First-principles data

According to PBEsol, RbKSe in P42/mmc has an elastic constant C13 of 10.20 GPa, an elastic constant C33 of 28.33 GPa, an elastic constant C44 of 6.25 GPa, a Poisson's ratio (Hill) of 0.304, an aggregate compressional wave velocity V_P of 3.030 km/s and an isotropic aggregate V_S of 1.609 km/s. At the HSE12s level, LuAg2GaS4 in I-4 shows a CBM effective mass of 0.28 mₑ. According to HISS, GeS2 (germanium disulfide) in P3121 (-0.75% equibiaxial strain in (0001)) (remark: without LO-TO splitting) has an ω_max(Γ) of 444 cm^-1. At the r2SCAN level, V3CrRu4 in Im-3m (remark: doubtful) shows a V/N of 13 Å^3/atom. According to rVV10, TlHS in P-1 has a maximum phonon frequency at Γ (simulation cell) of 4257 cm^-1. At the optB88-vdW level, NbRuRhCu in Pmmm (on the lattice of NbRuNiCu) shows a DOS within ~0.2 eV of E_F of 0.940 states/eV per atom and a mean Fermi speed of 2.750 10⁵ m/s. According to PET-OMAD-S+D3(BJ) (machine-learned potential), LiLaNI in R3m has an elastic constant C11 of 74.14 GPa, an elastic constant C12 of 55.95 GPa, an elastic constant C13 of 19.90 GPa, an elastic constant C33 of 63.92 GPa and an elastic constant C44 of -4.61 GPa. According to LDA (VWN), La4Al4SeS in C2/m has a DOS within ~0.2 eV of E_F of 0.430 states/eV per atom. At the PBEsol level, CoNi3 in I4/mmm shows a magnetic moment of 0.9 μB/atom. In experiments on CoNi3 (Fm-3m), the saturation moment per atom is 0.9 μB (extrapolated to 0 K and infinite field, magnetic induction). At the SevenNet-0 (machine-learned potential) level, Ag7Sn in Fm-3m (+1.5% equibiaxial strain in (111)) shows an energy relative to the unstrained structure of 2.038 meV atom⁻¹ and a mean in-plane stress σ_∥ (positive = tensile) of 1.137 GPa. According to PET-OMat-S (machine-learned potential), Mg3BeSTe3 in R3m has a B_0 of 43 GPa. According to r2SCAN, ordered Sn0.25Ge0.125Si0.625 in P-42m has a V/N of 24 Å^3/atom. At the SevenNet-0+D3(BJ) (machine-learned potential) level, CaZrSi2O7 in C2 shows a formation enthalpy of -3.2 eV per atom. According to r2SCAN+rVV10, VNi2Ga in P4/mmm has a calculated band gap E_g of 0.0 eV. At the PET-MAD-S 1.6 (machine-learned potential) level, Ti in P6/mmm shows a V/N of 17 Å^3/atom. Measurements on Ti (P63/mmc) find a volume of 17.66 Å³/atom (diffraction). At the HSE06 level, CuZn3Te4 in P-43m (under biaxial strain of +2% in the (110) plane, other dimensions fixed) (remark: doubtful: the k-mesh, or the interpolation on it, may be too coarse) shows a DOS within ~0.2 eV of E_F of 0.430 states/eV per atom. According to HSE06+BSE, Li2TaNbO6 in Amm2 has an E_b^exc of the direct-exciton ground state of 1.613 eV, a photon energy of the first optically allowed exciton resonance of 3.819 eV and a real part of the complex refractive index at 589 nm with excitonic effects of 1.956. According to rigid-ion Morse (force field), SrO (strontium oxide) in P63/mmc (starting from the wurtzite structure) has an energy relative to the rock-salt phase of 152.3 meV atom⁻¹. At the MACE-MPA-0 (machine-learned potential) level, Pb4Zn2Se5Te in P-3m1 (remark: without LO-TO splitting) shows an ω_max(Γ) of 167 cm^-1. According to PBEsol, GaAl3Sb2As2 in Pmm2 has a CBM effective mass of 0.08 mₑ. According to PBEsol, BaSr5Mg2Ag4 in I4/mmm has a DOS within ~0.4 eV of E_F of 0.778 states/eV per atom. According to LDA, BaRh3Sn2 in P6/mmm has a calculated band gap E_g of 0.0 eV. At the PBEsol level, MgAl2Te4 in P4/nbm (remark: without LO-TO splitting) shows an ω_max(Γ) of 361 cm^-1. At the PET-OMat-S (machine-learned potential) level, Ca2PI in P-3m1 shows a formation enthalpy of -1.4 eV per atom. According to SCAN+rVV10, MnSnF6 in P-1 (remark: not the ground state) has a largest local magnetic moment (spin contribution) of 4.622 μB. According to r2SCAN, RbBiS2 in R3m has a V/N of 29 Å^3/atom. According to r2SCAN+SOC, Ti2C (dititanium carbide) in P-3m1 (remark: doubtful) has a mean Fermi speed of 2.681 10⁵ m/s. According to r2SCAN, PtAl4Si in P4/mmm has a density ρ of 5.274 g/cc, an average distance from each atom to its closest neighbor of 2.546 Å, a lattice constant a of 4.247 Å, a unit-cell parameter c of 5.781 Å and an average nearest-neighbor distance at the 8-coordinate Si site of 2.603 Å. At the optB86b-vdW level, Ti5Ru in Cmmm ([100] axis strained uniaxially by +1%) shows a DOS within ~0.2 eV of E_F of 1.282 states/eV per atom. According to SevenNet-l3i5 (machine-learned potential), YInTe2 in R-3m has a B_0 of 26 GPa. According to rVV10, TiSnTe4 in P3m1 (-1.5% equibiaxial strain in (0001)) (remark: without LO-TO splitting) has an ω_max(Γ) of 225 cm^-1. According to r2SCAN, ordered BaSe0.25Te0.75 in Pmmm (-2.4% equibiaxial strain in (001)) has a V/N of 41 Å^3/atom.